DFT-HSE06 run on KSc(SeO₃)₂ in Pnma finished: computed direct band gap = 5.45 eV, computed band gap including spin-orbit coupling = 5.37 eV [measured: optical gap 5.4 eV (298 K, UV-vis diffuse reflectance)]